crystal, symmetry, system, observed, functional, remark, result
cubic AgTa, "Pm-3m, cubic", on the lattice of TaRu, -, DFT (PBEsol), -, reflectivity at 589 nm 61.48 %; 589 nm refractive index 2.187; optical constant k at λ = 589 nm 3.543; 193 nm refractive index 2.413; optical constant k at λ = 193 nm 2.327
cubic GaPd, "Pm-3m, cubic", -, -, DFT-LDA, -, K_0 176 GPa
trigonal Mo3TaS7Se, "P3m1, trigonal", -, -, AM05, -, calculated bandgap energy 0.00 eV
tetragonal Al4InIr5, "P4/mmm, tetragonal", -, -, hybrid DFT (HSE06), -, D(E) averaged from about 0.2 eV below to about 0.2 eV above E_F 0.181 states/eV per atom; modulus of rigidity (Hill average) 117.3 GPa; E_VRH 302.0 GPa; elastic stiffness c11 431.7 GPa; elastic stiffness c12 130.8 GPa; elastic stiffness c13 162.0 GPa
Ag2CdSiSe3Te, Cm, -, -, DFT (PBEsol), -, formation energy -0.26 eV/atom
tetragonal AlLiMg2Se4, "I-42m, tetragonal", -, -, EV93, -, m_h* (harmonic average over directions) 0.767 mₑ
NdBi2O4Cl, P4/mmm, -, -, BEEF-vdW, -, maximum atom-resolved spin moment 2.859 μ_B
rhombohedral ZnMg3STe3, "R3m, rhombohedral", -, -, DFT (PBEsol), -, m_h* (harmonic average over directions) 0.335 mₑ; modulus of rigidity (Hill average) 15.46 GPa; E_VRH 41.43 GPa; elastic stiffness c11 67.91 GPa; elastic stiffness c12 31.59 GPa
orthorhombic Al2InScN4, "Cmmm, orthorhombic", -, -, MACE-MPA-0 (machine-learned potential), without LO-TO splitting, highest phonon wavenumber at q = 0 (without LO–TO splitting) 688 cm⁻¹
monoclinic C2N4O4S3, "C2/c, monoclinic", at 3 GPa, -, HSE06+D3, -, calculated bandgap energy 2.50 eV
CsNaCd2Sb2, P-3m1, -1.5% uniaxial strain along [1-100], -, DFT (r2SCAN), -, atomic volume 32.7 Å³ per atom
tetragonal Co4SrBaP8, "P4/mmm, tetragonal", +3% biaxial strain in the (001) plane, -, DFT (PBEsol), -, atomic volume 17.3 Å³ per atom
orthorhombic Sn2PtSr, "Cmcm, orthorhombic", -, -, PET-MAD-S 1.6 (machine-learned potential), -, atomic volume 26.4 Å³ per atom
monoclinic GaPdCa, "P21/c, monoclinic", -, -, DFT (r2SCAN), without LO-TO splitting, highest phonon wavenumber at q = 0 (without LO–TO splitting) 231 cm⁻¹
rhombohedral ZrFeBiSrO6, "R3, rhombohedral", -, -, DFT (r2SCAN), not the ground state, atomic volume 13.3 Å³ per atom
rhombohedral TiSrH4, "R-3m, rhombohedral", -, -, DFT (PBEsol), -, formation energy -0.39 eV/atom
tetragonal Rh2ScLaTe2, "P-4m2, tetragonal", -, -, PET-OMat-S (machine-learned potential), -, lowest ω_opt(Γ) (< 0 if imaginary) 70.92 cm⁻¹
monoclinic C20H12N4S4, "C2/c, monoclinic", at 1 GPa, "C20H12N4S4 (C2/c) at ambient pressure: volume = 11.37 Å³/atom (293 K, diffraction)", DFT-LDA, -, atomic volume 9.5 Å³ per atom
BaCu2SiSe4, I222, +0.8% uniaxial strain along [100], -, DFT (PBEsol), -, atomic volume 24.2 Å³ per atom
HfZrMo2O10, P-1, -, -, BEEF-vdW, doubtful: it includes the strain energy of another functional's geometry, formation energy -2.63 eV/atom
Cu2Se3, Cmcm, -, -, r²SCAN+rVV10, -, longest Cu–X distance (X = first-shell neighbor) 2.642 Å
CsZnCdBO3Cl2, R3, at 0.5 GPa, -, PET-MAD-S 1.6 (machine-learned potential), -, atomic volume 24.4 Å³ per atom
rhombohedral tungsten dioxide, "R3m, rhombohedral", -, "WO2 (monoclinic, P21/c): formation enthalpy = -589.5 kJ/mol (298 K)", TM, doubtful: it includes the strain energy of another functional's geometry, formation energy -1.92 eV/atom
monoclinic AuHgNi10, "C2/m, monoclinic", +2.25% shear strain between [010] and [100], -, SevenNet-l3i5 (machine-learned potential), -, strain energy per atom 1.725 meV/atom; σ_shear 2.016 GPa
tetragonal TiHfN2O, "I4mm, tetragonal", -, -, DFT (PBEsol), -, formation energy -2.17 eV/atom
trigonal K3Cl2Br, "P-3m1, trigonal", -, -, PBEsol+D3, -, electron band mass 0.42 mₑ
Pd7PbSb2, Fmmm, -, -, PET-OMat-S (machine-learned potential), without LO-TO splitting, highest phonon wavenumber at q = 0 (without LO–TO splitting) 191 cm⁻¹
orthorhombic CoAlWTi3, "Amm2, orthorhombic", -, -, DFT (r2SCAN), -, calculated bandgap energy 0.00 eV
cubic niobium dioxide, "Pa-3, cubic", -, NbO2 (I41/a): band gap = 0.88 eV, hybrid DFT (HSE06), -, calculated bandgap energy 0.00 eV
rhombohedral AlIrBa2, "R3m, rhombohedral", -, -, SOGGA, -, D(E) averaged from about 0.2 eV below to about 0.2 eV above E_F 0.967 states/eV per atom; Fermi-surface average of v_F 2.353 10⁵ m/s
tetragonal GaFeO4, "I41md, tetragonal", -0.8% biaxial strain in the (001) plane, -, DFT (r2SCAN), -, atomic volume 9.4 Å³ per atom
orthorhombic H5NCl2, "Imm2, orthorhombic", -, -, DFT-LDA, -, atomic volume 12.1 Å³ per atom